Simulation summary

Formula & Symmetry & Case & Theory & Remark & Volume per atom [A^3/atom] & experimental value \\
\hline
Sn$_8$La$_2$SrBa$_5$ & I4/mmm, No. 139 & - & DFT-r2SCAN & - & 35.9 & - \\
CrV$_3$C$_4$ & P4/mmm, No. 123 & - & GFN1-xTB (tight binding) & - & 8.3 & - \\
CdHfN2 & I41/amd & - & DFT-r2SCAN & - & 12.7 & - \\
Ti$_2$CuTe$_4$ & C2/m, No. 12 & - & r2SCAN+rVV10 & - & 23.8 & - \\
magnesium germanium diphosphide & I$\bar{4}$2d, No. 122 & external pressure of 1.5 GPa & DFT (LDA) & - & 21.1 & - \\
SnSb$_2$Te$_4$ & R$\bar{3}$m, No. 166 & - & r2SCAN+rVV10 & - & 32.7 & volume 31.94 Å³/atom (diffraction) \\
Ti$_2$YS$_4$I & P4/mmm, No. 123 & under biaxial strain of -3% in the (001) plane & DFT-r2SCAN & - & 25.2 & - \\
Ni$_3$NbTe$_4$ & P$\bar{4}$3m, No. 215 & - & SG4 & - & 22.1 & - \\
SiP$_2$O$_6$F$_2$ & P$\bar{3}$, No. 147 & under biaxial strain of +0.75% in the (0001) plane & MACE-MPA-0+D3(BJ) (machine-learned potential) & - & 12.6 & - \\
kesterite SnHgCu$_2$Se$_4$ & - & - & DFT (LDA) & - & 23.5 & SnHgCu2Se4 (I-42m): volume 24.25 Å³/atom (diffraction) \\
GaInPSb & P222$_1$, No. 17 & under biaxial strain of +3% in the (001) plane & DFT-PBEsol & - & 27.6 & - \\
chi-Co$_3$W & - & under biaxial strain of +1.2% in the (0001) plane & DFT-r2SCAN & doubtful & 11.5 & unstrained Co3W (P63/mmc): volume 11.69 Å³/atom (diffraction) \\